When cubic ordered Mg0.25Zn0.75Te (P-43m) is calculated with r2SCAN+rVV10, the calculated bandgap is 1.9 eV. When Mg0.25Zn0.75Te (alloy, F-43m) is measured, the band gap is 2.4 eV (UV-vis-NIR transmittance).
When a (130) slab of orthorhombic Dy4GaS2 (Cmcm) is calculated with DFT (r2SCAN), the work function Φ is 3.2 eV.
When triclinic Ba3Si2B6O16 (P-1) is calculated with DFT (r2SCAN), the crystal density is 4.22 g/cc, the decomposition energy (negative if stable) is -22 meV atom⁻¹ and the cohesion energy is 6.60 eV atom⁻¹.
When β-BeO is calculated with DFT (r2SCAN), the crystal density is 2.92 g/cc, the decomposition energy (negative if stable) is 15 meV atom⁻¹ and the cohesion energy is 6.28 eV atom⁻¹. In the lab, it shows a density of 2.69 g/cm³ (rutile, high-temperature form, above about 2050 C). In the lab, BeO (P63mc) shows a cohesive energy of 1175 kJ/mol (atomization energy of the solid, per formula unit).
We ran r2SCANh on ScPaS4 (R-3m) and found that its calculated E_g^dir is 1.82 eV, its calculated E_g^SOC is 1.53 eV, its crystal density is 5.24 g/cc and its decomposition energy (negative if stable) is 135 meV atom⁻¹.
When orthorhombic Y4CuTe3 (Cmmm) is calculated with DFT (r2SCAN), the modulus of rigidity is 29 GPa and the Young's modulus (Y) is 75 GPa.
We ran HSE06, with r2SCAN's spin-orbit correction on Cd4TeS3 (I-42m) (wavelength: 670, thickness: 2500, diameter: 30, bias: 5, gap: HSE06, bands: semilocal) and found that its calculated bandgap of the photodiode absorber is 1.72 eV.
We ran hybrid DFT (HSE06) on defect chalcopyrite HgGa2S4 (I-4) (temperature: 300) and found that its c-axis κ_l at room temperature obtained by solving the BTE at the HSE06 level is 3.08 W m-1 K-1.